Within r2SCAN, the (11$\bar{2}$0) face of LiSrAsO$_{4}$ in No. 159 is found to have a surface formation energy of 0.68 J/m2. CsRbMgCd$_{2}$Te$_{4}$ in No. 46 was studied in Meep, on r²SCAN+rVV10 with the gap of HSE06, where its WGP extinction ratio at 248 nm equals 52.1 dB and its optical transmission through the wire-grid polarizer (WGP) at 248 nm equals 40 %. Within r2SCAN, Sc$_{2}$MgTiB$_{4}$N$_{2}$ in No. 160 is found to have a r2SCAN resistivity of a square wire of width 8 nm at 300 K, including any spin-orbit correction of 43.3 uOhm cm, an electron Drude lifetime τ$_{D}$ at T = 300 K from r2SCAN, with spin–orbit correction if any of 24.5 fs, a phonon contribution to the resistivity at 77 K from Ziman's formula with the r2SCAN functional and any spin-orbit coupling (SOC) correction of 0.81 uOhm cm, a Drude plasma frequency from r2SCAN, SOC-corrected where applicable of 2.52 eV, a temperature coefficient of the phonon-limited resistivity at 300 K of 0.555 % per K and a resistivity anisotropy ρ$_{max}$/ρ$_{min}$ (r2SCAN, with any spin-orbit correction) of 8.15. TiTa$_{2}$N$_{3}$ in No. 194 was studied in r2SCAN, where its computed bandgap equals 0.00 eV. Be2Si in Fm-3m was studied in r2SCAN, where its V/N equals 12.3 A^3/atom. Nb6SnAs in F4132 was studied in isotropic Eliashberg theory in r²SCAN, where its r2SCAN superconducting transition temperature from isotropic Eliashberg theory equals 11.2 K. dibarium germanate in No. 62 was studied in r²SCANh, where its magnetic moment per atom equals 0.00 μB/atom. Within r²SCAN+U, copper(II) niobate in No. 16 is found to have a V/N of 11.9 A^3/atom. As measured, CuNb2O6 (Pbcn) has a volume of 11.26 Å³/atom (diffraction).